DFT results

Formula & Symmetry & System & Method & Remark & Result & lab value \\
\hline
AlGaLa$_{2}$Ni$_{8}$ & No. 187 & - & DFT (PBEsol) & - & transverse speed of sound in a polycrystal 2.751 km/s; elastic Debye temperature 376.1 K & - \\
GeSi$_{9}$Sn$_{2}$ & No. 42 & - & hybrid DFT (HSE06) & doubtful: it includes the strain energy of another functional's geometry & energy of mixing from SnSi3 and Si3Ge in the Fmm2 structure 4.369 meV/atom & - \\
Al$_{3}$Cd$_{2}$GaS$_{8}$ & No. 5 & - & SevenNet-0 (machine-learned potential) & - & volume 23.4 Å³ per atom & - \\
ordered Zr$_{0.25}$Ti$_{0.75}$O$_{2}$ & No. 8 & chlorine incorporated on the oxygen sublattice (site 1 of 8), substitution level 1/24 & MACE-MPA-0+D3(BJ) (machine-learned potential) & - & substitution energy 2.56 eV & - \\
Al$_{4}$Ni$_{3}$ & No. 12 & (0 0 1) slab, thickness t = 9.1 Å & DFT (LDA) & - & work function 4.68 eV & - \\
ScSi$_{4}$V & No. 22 & (1 1 0) slab, thickness t = 6.2 Å & DFT (PBE) & - & work function 3.97 eV & - \\
α-titanium & No. 194 & substitutional scandium impurity, substitution level 1/36 & DFT (PBE) & - & density of states within about 0.4 eV of the Fermi level 1.250 states/eV per atom & - \\
ordered Cd$_{0.5}$Zn$_{0.5}$O & No. 160 & magnesium incorporated on the zinc sublattice, with 14.3% magnesium & mBJ & - & computed widest gap near the Fermi level 1.806 eV; computed gap between filled and empty levels 1.806 eV & - \\
ordered MoSe$_{1.5}$Te$_{0.5}$ & No. 8 & - & DFT (LDA) & - & formation energy -0.55 eV per atom & - \\
SiC$_{2}$ (silicon dicarbide) & No. 164 & (11$\bar{2}$0) slab, thickness t = 8.7 Å & DFT (PBEsol) & - & surface energy 1.88 J/m² & - \\
Si7C & P-43m & neutral Si vacancy (next to 1 C), 32-atom cell & GFN1-xTB (tight binding) & - & density of states within about 0.4 eV of the Fermi level 0.344 states/eV per atom & - \\
BiS$_{2}$ (bismuth disulfide) & No. 12 & (0 0 1) slab, thickness t = 22.0 Å & DFT (PBE) & - & ionization energy 5.06 eV & - \\
24H-cadmium diiodide & - & two-dimensional (2D) nanosheet, layer count 3 & PBE+D3(BJ) & - & ionization energy 6.24 eV & - \\
InTe (indium(II) telluride) & No. 194 & two-dimensional (2D) nanosheet, layer count 3 & hybrid DFT (HSE06) & - & electron affinity 3.95 eV & - \\
B2CTe & - & sheet & DFT (PBE) & - & density of states within about 0.4 eV of the Fermi level 0.243 states/eV per atom & - \\
MgTe3 & P-421m & (100) surface, 3.9 Å film & DFT (PBEsol) & - & electron affinity 3.96 eV & - \\
ordered InP$_{0.5}$As$_{0.5}$ & No. 122 & - & DFT (PBEsol) & - & bulk modulus 62 GPa & - \\
Co$_{3}$Ti & - & film with its surfaces parallel to the (111) planes, ~8 Å thick & DFT (PBEsol) & - & magnetic moment 0.73 μB per atom & - \\
CdMg$_{2}$Te$_{4}$Zn & No. 8 & neutral tellurium vacancy (next to 1 Cd, 2 Mg and 1 Zn), 32-atom supercell, referenced to the pure elements & DFT (PBE) & - & formation energy 2.87 eV & - \\
ordered RuP$_{0.5}$As$_{0.5}$ & No. 31 & - & PET-MAD-S 1.6 (machine-learned potential) & without LO-TO splitting & highest zone-center phonon 383 cm⁻¹ & - \\
AlCoFe$_{2}$ & No. 123 & (1 1 0) slab, thickness t = 5.8 Å & DFT (PBEsol) & - & surface energy 2.37 J/m² & - \\
CoCuSi$_{2}$ & No. 31 & (1 0 0) slab, thickness t = 10.2 Å & rSCAN & - & density of states within about 0.2 eV of the Fermi level 0.435 states/eV per atom & - \\
B4 zinc monoxide & - & (10$\bar{1}$0) slab, thickness t = 8.5 Å & HSE06@PBE & - & ionization energy 7.36 eV & ionisation energy 7.82 eV ((10-10) face) \\
TiSi (titanium monosilicide) & No. 65 & (1 0 0) slab, thickness t = 7.2 Å & DFT (PBEsol) & - & work function 3.96 eV & - \\
ilmenite nickel titanium oxide & - & neutral interstitial nickel, supercell size: 40 atoms & DFT (PBE) & doubtful & net spin moment of the cell 16 μB & - \\
NiAs-type AuSn & - & - & DFT (PBE) & - & formation energy -0.18 eV per atom & formation enthalpy -30.5 kJ/mol (hexagonal, 298 K) \\
In$_{6}$AlGaN$_{8}$ & Cm & - & PW91 & doubtful: it includes the strain energy of another functional's geometry & energy of mixing from In3AlN4 and In3GaN4 in the C2/m structure 0.713 meV/atom & - \\
PdAu & P4/nmm & - & DFT (r2SCAN) & - & mean Fermi velocity 4.212 10⁵ m/s & - \\
Hf$_{2}$NbSi$_{8}$Ti$_{5}$ & No. 25 & - & DFT (LDA) & - & density of states within about 0.4 eV of the Fermi level 0.591 states/eV per atom & - \\
CrBr$_{3}$ (chromic bromide) & No. 148 & two-dimensional (2D) nanosheet, 1L & hybrid DFT (HSE06) & - & largest spin moment on one atom 3.102 μB & - \\
CaF$_{4}$Hg & No. 65 & (0 1 0) slab, thickness t = 11.1 Å & rSCAN & - & computed band gap 2.36 eV & - \\
CoNiPd & No. 156 & - & MACE-MPA-0 (machine-learned potential) & - & bulk modulus 188 GPa & - \\